Computed values

PdPt2Ni8 (C2/m) was studied in SevenNet-0 (machine-learned potential), where its volume equals 12.2 Å^3/atom. Ba$_2$RuN$_2$ (I4/mmm, tetragonal) was studied in mBEEF, where its volume equals 22.9 Å^3/atom. Within DFT (LDA), Ba3CaO4 (Cmmm) is found to have a volume of 18.3 Å^3/atom. C$_6$H$_{11}$NO$_5$ (P1, triclinic) (+1% uniaxial strain along [010]) was studied in r2SCAN+D3(BJ), where its volume equals 8.0 Å^3/atom. Experiment gives unstrained C6H11NO5 (P1) a volume of 8.15 Å³/atom (150 K, diffraction).